HfZrCl$_8$ (P2, monoclinic), +0.75% shear strain between [100] and [010] | PBE+D3(BJ) | mean nearest-neighbour (NN) spacing: 2.388 Å | d$_{min}$(Zr–first shell): 2.320 Å | longest center-to-vertex distance in the Zr coordination polyhedron: 2.678 Å
Ti$_3$Ta$_3$Al$_2$C$_4$ (P-3m1, trigonal) | PBEsol (remark: without LO-TO splitting) | highest optical phonon frequency at Γ: 674 cm⁻¹
WMoO$_6$, sheet, +0.75% biaxial strain in its plane | PBEsol+U (remark: doubtful) | EA: 7.5 eV
TiSiO4 (P2) | r2SCAN | formation energy from the elements: -3.1 eV/atom
MgZn$_2$O$_3$ (P6$_3$mc, hexagonal) | PBE+D3 | volume per atom: 12 Å^3/atom
Mg$_3$In$_2$GeO$_8$ (Cm, monoclinic), on the lattice of Cd3In2GeO8 | LDA | conduction-band effective mass: 0.21 mₑ
NaICl$_2$ (R-3m, rhombohedral) | GW (G₀W₀@LDA) | theoretical smallest direct gap: 4.045 eV
GaP (gallium phosphide) (P6$_3$mc, hexagonal), at 10 GPa | PBE | volume per atom: 19 Å^3/atom; vs lab value: GaP (F-43m) at ambient pressure: volume 20.24 Å³/atom (diffraction)
GeS (germanium monosulfide) (R3m, rhombohedral), -1.5% biaxial strain in the (0001) plane | PBE | volume per atom: 21 Å^3/atom; vs lab value: unstrained GeS (Pnma): volume 20.54 Å³/atom (diffraction)
Li$_2$TaNbO$_6$ (Fm-3m, cubic) | SevenNet-l3i5 (machine-learned potential) (remark: without LO-TO splitting) | highest optical phonon frequency at Γ: 948 cm⁻¹
Ba$_3$GeS$_4$ (Pm-3m, cubic) | HSE06@PBE (remark: doubtful: the k-mesh, or the interpolation on it, may be too coarse) | theoretical smallest direct gap: 1.936 eV
Ta2O5 (Pmmn) | PBE (remark: doubtful) | shortest interatomic distance involving Ta: 1.866 Å
Co$_2$PtNiSi$_4$ (Pm, monoclinic), -2% biaxial strain in the (001) plane | PBEsol | electronic DOS in a window of about ±0.2 eV centered on the Fermi energy: 0.253 states/eV per atom | elastic strain energy: 11.89 meV atom⁻¹ | mean biaxial stress (tension positive): -7.737 GPa
TaVSi$_2$ (R-3m, rhombohedral) | PBEsol | density of states at the Fermi level: 0.772 states/eV per atom | mean carrier speed at the Fermi energy: 4.285 10⁵ m/s
MgSiN$_2$ (magnesium silicon nitride) (R3m, rhombohedral) | GW (G₀W₀@PBEsol) | theoretical smallest direct gap: 3.141 eV; vs lab value: MgSiN2 (Pna21): smallest direct gap 6.35 eV (film, optical transmittance)
PdTiMoSe$_6$, sheet, +1.2% biaxial strain in its plane | vdW-DF-cx | theoretical E$_g$: 0.0 eV